Formula & Symmetry & System & experiment & Functional & Remark & Result \\
\hline
AlInO$_{6}$W & P-31c, trigonal & - & - & LC-ωPBE & doubtful: the run may have ended in a false, metastable or unconverged electronic or spin state & theoretical minimum vertical band gap 10.06 eV \\
BiSbGeO5 & Cm & +2.4% uniaxial strain along [001] & - & DFT (r2SCAN) & - & theoretical minimum vertical band gap 2.791 eV \\
Li$_{2}$SrTe$_{2}$ & P-3m1, trigonal & - & - & hybrid DFT (HSE06) & - & theoretical minimum vertical band gap 3.754 eV \\
Ag$_{2}$CdGeS$_{2}$Se$_{2}$ & Fmm2, orthorhombic & lattice fixed to that of Ag$_{2}$CdSiS$_{2}$Se$_{2}$ & - & HLE17 & - & theoretical minimum vertical band gap 0.973 eV \\
HS$_{2}$Ta & R3m, rhombohedral & - & - & DFT (LDA) & - & theoretical minimum vertical band gap 1.948 eV \\
Al2PSb & R3m & - & - & SOGGA11-X & - & theoretical minimum vertical band gap 2.728 eV \\
AcO$_{6}$ScSe & P312, trigonal & - & - & hybrid DFT (HSE06) & - & theoretical minimum vertical band gap 4.004 eV \\
Al$_{4}$N$_{3}$P & Pm, monoclinic & - & - & DFT (r2SCAN) & - & theoretical minimum vertical band gap 1.060 eV \\
MgZn3S4 & P-4m2 & on the lattice of MgCd3S4 & Zn0.75Mg0.25S (alloy, P63mc): band gap 3.95 eV (film, 300 K, optical transmission) & hybrid DFT (HSE06) & - & theoretical minimum vertical band gap 2.696 eV \\
Al$_{2}$Se$_{4}$Zn & I-42m, tetragonal & biaxial ε$_{∥}$ = +2%, (110) plane & Al2Se4Zn (I-4): band gap 3.52 eV (at 13 K, by optical spectroscopy, on a single crystal) & HISS & - & theoretical minimum vertical band gap 3.300 eV; energy difference ΔE with respect to the unstrained lattice 6.404 meV per atom; mean in-plane stress (negative in compression) 2.083 GPa \\
Mg$_{2}$STe & R3m, rhombohedral & - & - & DFT (r2SCAN) & - & theoretical minimum vertical band gap 2.068 eV \\
AgHg2AlTe4 & I-42m & at 6 GPa & - & DFT (LDA) & - & theoretical minimum vertical band gap 0.373 eV \\
As$_{3}$Be$_{2}$PSn$_{2}$ & C2, monoclinic & biaxial ε$_{∥}$ = +3%, (001) plane & - & hybrid DFT (HSE06) & - & theoretical minimum vertical band gap 1.528 eV; energy difference ΔE with respect to the unstrained lattice 16.80 meV per atom; mean in-plane stress (negative in compression) 4.024 GPa \\
Li$_{3}$O$_{4}$V & I-42m, tetragonal & - & Li3O4V (Pmn21): optical gap 3.87 eV (single crystal, UV-visible transmission edge) & r2SCANh & - & theoretical minimum vertical band gap 5.457 eV \\
ZrMo2O8 & C2/m & - & - & mTASK & - & theoretical minimum vertical band gap 4.159 eV \\
Ge$_{2}$H$_{6}$KNa & Pm, monoclinic & - & - & TASK & - & theoretical minimum vertical band gap 3.845 eV \\
CdZnTe2 & R3m & - & - & PBEsol+D3(BJ) & - & theoretical minimum vertical band gap 0.812 eV \\
Ag$_{2}$CdGeS$_{4}$ & I-42m, tetragonal & lattice fixed to that of Ag$_{2}$CdSnS$_{4}$ & unstrained Ag2CdGeS4 (Pna21): band gap 2.32 eV (UV/vis/NIR diffuse reflectance) & B1WC & - & theoretical minimum vertical band gap 1.414 eV \\
As$_{4}$Ga$_{3}$In$_{4}$P$_{3}$ & R3m, rhombohedral & uniaxial strain ε = -3% along [0001] & - & hybrid DFT (HSE06) & - & theoretical minimum vertical band gap 0.815 eV; energy difference ΔE with respect to the unstrained lattice 8.787 meV per atom; longitudinal stress in uniaxial tension (+) or compression (−) -3.739 GPa \\
As$_{2}$In$_{2}$KORb & Cm, monoclinic & under +2.25% shear between [010] and [100] & - & r2SCANh & - & theoretical minimum vertical band gap 1.693 eV; energy difference ΔE with respect to the unstrained lattice 0.875 meV per atom; stress in shear 0.466 GPa \\
Li2NaInCl6 & R3 & -2.4% biaxial strain in the (10-10) plane & - & GW (G0W0 from HSE06) & - & theoretical minimum vertical band gap 6.815 eV \\
Sn3S4Se2 & C2/m & -3% uniaxial strain along [010] & - & r2SCAN+rVV10 & - & theoretical minimum vertical band gap 1.333 eV \\
AuClCs$_{3}$I$_{2}$Rb & Pm, monoclinic & - & - & RS-DDH & - & theoretical minimum vertical band gap 5.285 eV \\
Al3NPAs & P3m1 & at 4 GPa & - & hybrid DFT (HSE06) & - & theoretical minimum vertical band gap 0.218 eV \\
Ga2AsSb & Pmm2 & - & GaAs0.5Sb0.5 (alloy, F-43m): band gap 0.81 eV & hybrid DFT (HSE06) & - & theoretical minimum vertical band gap 0.553 eV \\
AlAuS$_{2}$ & C2/c, monoclinic & biaxial ε$_{∥}$ = +0.75%, (001) plane & - & hybrid DFT (HSE06) & - & theoretical minimum vertical band gap 2.075 eV \\
Cl$_{2}$HRb$_{3}$ & P-3m1, trigonal & - & - & hybrid DFT (HSE06) & - & theoretical minimum vertical band gap 4.802 eV \\
CsHgKO$_{2}$ & I4mm, tetragonal & lattice fixed to that of CsRbHgO$_{2}$ & - & LAK & - & theoretical minimum vertical band gap 2.301 eV \\
Al$_{3}$Ga$_{2}$PSb$_{4}$ & R3m, rhombohedral & under +4.5% shear between [0001] and [11-20] & - & hybrid DFT (HSE06) & - & theoretical minimum vertical band gap 0.627 eV; energy difference ΔE with respect to the unstrained lattice 5.551 meV per atom; stress in shear 1.448 GPa \\
Ba$_{3}$Ca$_{2}$S$_{6}$Sn & C2, monoclinic & - & - & GAM & - & theoretical minimum vertical band gap 2.460 eV \\
BMg$_{3}$N$_{3}$ & P4/mmm, tetragonal & biaxial ε$_{∥}$ = -2%, (001) plane & - & hybrid DFT (HSE06) & - & theoretical minimum vertical band gap 1.703 eV \\
ordered ZnS0.25Se0.25Te0.5 & P3m1 & - & - & hybrid DFT (HSE06) & - & theoretical minimum vertical band gap 1.448 eV \\